Simulation summary

- B20 NiSi (P2₁3), substitutional Be on the Si site, x_Be = 6.25%: HSE06 density of states within about 0.4 eV of the Fermi level 0.212 states/eV per atom
- Ca3Mg5C16 (Fmmm): r²SCAN0 (remark: doubtful: it includes the strain energy of another functional's geometry) energy of mixing from MgC2 and CaC2 in the P42/mnm structure 19.47 meV/atom
- MgPdGa (P-62m), (10-10) facet, 14.9 Å thin film: HSE06 calculated band gap 0.00 eV
- Ti₃NbAl₂C₂ (P3m1), neutral missing Ti atom (site 2 of 3), supercell of 32 atoms: PBEsol density of states within about 0.4 eV of the Fermi level 0.575 states/eV per atom
- BaAu (Pnma), Cu substituting for Au, 1 in 16: r2SCAN lattice constant a 8.419 Å, lattice constant b 4.943 Å, lattice constant c 6.435 Å, mean distance from the doped site to its 9 nearest neighbours 3.312 Å, change in volume per atom -0.083 %
- InAl5N3P3 (P3m1), Sb substituting for P (next to 3 Al and 1 In), 1 in 12: HSE12+SOC density of states within about 0.4 eV of the Fermi level 0.043 states/eV per atom
- SnGeSi2O8 (P2), Bi substituting for Sn, 1 in 4: PBEsol net spin moment of the cell 0.979 μB, largest spin moment on one atom 0.165 μB
- Al₄ZrTiO₁₀ (Amm2), neutral missing Al atom (site 1 of 2), supercell size: 48 atoms, reference: pure elements: LDA (remark: doubtful: it includes the strain energy of another functional's geometry) formation energy 13.35 eV
- YSc3Al2N6 (C2/m): r²SCAN+rVV10 calculated widest gap near the Fermi level 0.741 eV, calculated gap between filled and empty levels 0.741 eV
- Mg2YPd4Al (R-3m), (10-10) surface, 5.2 Å film: HSE06 density of states within about 0.2 eV of the Fermi level 0.365 states/eV per atom
- La2Y2BiSb (Imma): r2SCAN calculated band gap 0.00 eV
- CdInSbS (R3m): PBEsol (remark: without LO-TO splitting) highest zone-center phonon 266 cm-1
- VRh (Cmmm): PBEsol density of states within about 0.2 eV of the Fermi level 0.813 states/eV per atom, mean Fermi velocity 2.740 10⁵ m/s
- Pt₈Pd, (110) surface slab, thickness ≈ 12 Å, indexed as {100} in the underlying cubic cell, Ni substituted for the outermost Pt: HSE06 magnetic moment 0.61 μB/atom
- ordered Sr₀.₅Ca₁.₅Zn (P4/mmm): PET-OMAD-S (machine-learned potential) (remark: without LO-TO splitting) highest zone-center phonon 175 cm-1
- PdAl₂ (Fm-3m), substitutional Zr on the Al site, 1-in-16 replacement: r²SCAN-L substitution energy 0.75 eV
- Sr₂BiSbO₂Te₃ (Cm): PBEsol formation energy -1.40 eV/atom
- Ca5Au4Ge (P4/mmm): r2SCAN formation energy -0.78 eV/atom
- Sc₆FeSe₂ (P-62m): HISS density of states within about 0.2 eV of the Fermi level 0.656 states/eV per atom
- Ga4Al3P4As3 (R3m), neutral Al vacancy (site 1 of 3), 42-atom cell, from the pure elements: HSE06 (remark: doubtful: it includes the strain energy of another functional's geometry) formation energy 6.15 eV
- IrB (Cmcm), (100) facet, 6.0 Å thin film: PBEsol surface energy 2.65 J/m2
- TaNbVW (F-43m), (110) facet, 6.7 Å thin film: r2SCAN calculated band gap 0.00 eV
- Au₄AgIn (P2/m): HISS calculated band gap 0.00 eV
- FeAsO₄ (Pmn2₁), (100) facet, 11.6 Å thin film: r2SCAN (remark: not the ground state) surface energy 0.69 J/m2
- Ta₂W (I4/mmm), (001) facet, 4.9 Å thin film: r²SCAN+SOC (remark: doubtful) density of states within about 0.2 eV of the Fermi level 0.777 states/eV per atom
- Hf₂Rh₆C (Fm-3m): r²SCAN+rVV10+SOC density of states within about 0.2 eV of the Fermi level 0.648 states/eV per atom
- Hf₂TiS₅Se (Cm), freestanding sheet, 3-layer-thick film: rVV10 calculated band gap 0.45 eV
- Ca₂BeN₂ (I4/mmm): DD-r²SCANH calculated widest gap near the Fermi level 2.502 eV, calculated gap between filled and empty levels 2.502 eV
- InSbSe₃ (P3m1): HSE06+D3 calculated smallest direct gap 1.027 eV [measured: InSbSe3 (Pnma): band gap = 0.92 eV (optical measurement)]
- ordered InP₀.₁₂₅As₀.₈₇₅ (Pm), neutral missing As atom (site 5 of 7), supercell of 32 atoms: r2SCAN mean outward shift of the defect site's first shell of neighbours -0.176 Å, largest shift of a host atom 0.609 Å
- MgMoN2 (P63/mmc), (11-20) surface, 5.8 Å film: r²SCAN+D3(BJ) surface energy 3.79 J/m2
- Ba₃LaFe₂O₉ (P-3m1), neutral interstitial La, supercell of 30 atoms: HSE06 net spin moment of the cell 13 μB, largest spin moment on one atom 3.978 μB